NiPt [R-3m]; LDA (VWN); mean density of states in a window of roughly ±0.2 eV centred on E$_{F}$: 1.639 states/eV per atom; average Fermi velocity: 3.099 10⁵ m/s; spin polarization around the Fermi energy: -63.64 %; highest spin moment of any atom: 0.779 Bohr magnetons [observed: Ni0.5Pt0.5 (alloy, Fm-3m): ordered moment = 0.28 μB (for Ni, magnetic diffuse neutron scattering)]
tantalum titanium silicide Ta$_{3}$TiSi$_{4}$ [Pm$\bar{3}$m, No. 221]; rSCAN; mean density of states in a window of roughly ±0.2 eV centred on E$_{F}$: 0.545 states/eV per atom
PbBi$_{5}$ intermetallic [P$\bar{6}$2m, No. 189], under 6 GPa pressure; WC (remark: doubtful); mean density of states in a window of roughly ±0.2 eV centred on E$_{F}$: 0.520 states/eV per atom
Ta3VB4 [Pm]; PBEsol; mean density of states in a window of roughly ±0.2 eV centred on E$_{F}$: 0.236 states/eV per atom
Ba1 Cl1 Ge2 Hf1 [Cc, No. 9]; PBE; mean density of states in a window of roughly ±0.2 eV centred on E$_{F}$: 0.382 states/eV per atom
beta-elemental tin [I4$_{1}$/amd, No. 141]; PBEsol; mean density of states in a window of roughly ±0.2 eV centred on E$_{F}$: 0.468 states/eV per atom; average Fermi velocity: 12.92 10⁵ m/s
orthorhombic nickel monogermanide [Pnma, No. 62], +1.6% biaxial strain parallel to (001), zero out-of-plane strain; PBEsol; mean density of states in a window of roughly ±0.2 eV centred on E$_{F}$: 0.297 states/eV per atom
L12 TiZn$_{3}$ [Pm$\bar{3}$m, No. 221]; r2SCAN; mean density of states in a window of roughly ±0.2 eV centred on E$_{F}$: 0.735 states/eV per atom; average Fermi velocity: 3.781 10⁵ m/s
vanadium(IV) selenide [P$\bar{3}$m1, No. 164]; PBE+D3(BJ) (remark: not the ground state); mean density of states in a window of roughly ±0.2 eV centred on E$_{F}$: 0.630 states/eV per atom; average Fermi velocity: 3.383 10⁵ m/s; spin polarization around the Fermi energy: -0.61 %; highest spin moment of any atom: 0.516 Bohr magnetons
Ge2 Si4 W3 [Fmm2, No. 42], under uniaxial strain of +2.4% in the [010] direction; LDA (remark: doubtful); mean density of states in a window of roughly ±0.2 eV centred on E$_{F}$: 0.127 states/eV per atom
Ba2 Cu2 P1 Sb1 [P$\bar{6}$m2, No. 187], (0001) plane strained biaxially by +1%; PBE+D4; mean density of states in a window of roughly ±0.2 eV centred on E$_{F}$: 0.191 states/eV per atom
hcp nickel [P6$_{3}$/mmc, No. 194]; revPBE; mean density of states in a window of roughly ±0.2 eV centred on E$_{F}$: 2.074 states/eV per atom; spin polarization around the Fermi energy: -83.80 %; highest spin moment of any atom: 0.665 Bohr magnetons [observed: Ni (fcc, Fm-3m): ordered moment = 0.6 μB (for Ni, 0 K, neutron diffraction)]
NbGeSiO6 [P2]; r2SCAN+rVV10; mean density of states in a window of roughly ±0.2 eV centred on E$_{F}$: 0.240 states/eV per atom
PtCu$_{4}$ intermetallic [R$\bar{3}$m, No. 166], (0001) plane strained biaxially by +1.5%; PBEsol; mean density of states in a window of roughly ±0.2 eV centred on E$_{F}$: 0.343 states/eV per atom; average in-plane normal stress (+ tensile, − compressive): 4.926 GPa
ordered W$_{0.25}$Mo$_{0.75}$N [P$\bar{6}$m2, No. 187], under uniaxial strain of -1.5% in the [0001] direction; PBE; mean density of states in a window of roughly ±0.2 eV centred on E$_{F}$: 0.364 states/eV per atom
TiNbRuAl intermetallic [F$\bar{4}$3m, No. 216]; PBEsol; mean density of states in a window of roughly ±0.2 eV centred on E$_{F}$: 1.295 states/eV per atom; average Fermi velocity: 2.488 10⁵ m/s
palladium ditelluride [P$\bar{3}$m1, No. 164], (0001) plane strained biaxially by +2.4%; PBE; mean density of states in a window of roughly ±0.2 eV centred on E$_{F}$: 0.485 states/eV per atom; average Fermi velocity: 6.046 10⁵ m/s; E$_{strain}$: 10.32 meV/atom; average in-plane normal stress (+ tensile, − compressive): 2.596 GPa
ordered Hf$_{0.75}$Zr$_{0.25}$N [Cmmm, No. 65], under uniaxial strain of +0.5% in the [001] direction; PBE; mean density of states in a window of roughly ±0.2 eV centred on E$_{F}$: 0.325 states/eV per atom; E$_{strain}$: 0.339 meV/atom; uniaxial normal stress (compression negative): 1.743 GPa
tantalum tin telluride TaSnTe$_{4}$, freestanding sheet; r2SCAN (remark: doubtful); mean density of states in a window of roughly ±0.2 eV centred on E$_{F}$: 0.288 states/eV per atom
CeGa$_{2}$ intermetallic [P6/mmm, No. 191]; PBEsol (remark: doubtful); mean density of states in a window of roughly ±0.2 eV centred on E$_{F}$: 1.947 states/eV per atom; spin polarization around the Fermi energy: 60.20 %
TaW$_{6}$ intermetallic [C2/m, No. 12], (001) plane strained biaxially by -1.2%; r2SCAN+SOC (remark: doubtful: the k-mesh, or the interpolation on it, may be too coarse); mean density of states in a window of roughly ±0.2 eV centred on E$_{F}$: 0.350 states/eV per atom
CaCdZn intermetallic [Ima2, No. 46], (001) plane strained biaxially by +3%; PBE; mean density of states in a window of roughly ±0.2 eV centred on E$_{F}$: 0.611 states/eV per atom; E$_{strain}$: 9.025 meV/atom; average in-plane normal stress (+ tensile, − compressive): 2.024 GPa
hafnium titanium niobium nitride HfTi$_{3}$NbN$_{5}$ [R3m, No. 160], (0001) plane strained biaxially by -0.5%; PBE; mean density of states in a window of roughly ±0.2 eV centred on E$_{F}$: 0.402 states/eV per atom; E$_{strain}$: 0.847 meV/atom; average in-plane normal stress (+ tensile, − compressive): -2.390 GPa
titanium tin tantalum telluride TiSnTaTe$_{6}$, freestanding sheet; WC; mean density of states in a window of roughly ±0.2 eV centred on E$_{F}$: 0.385 states/eV per atom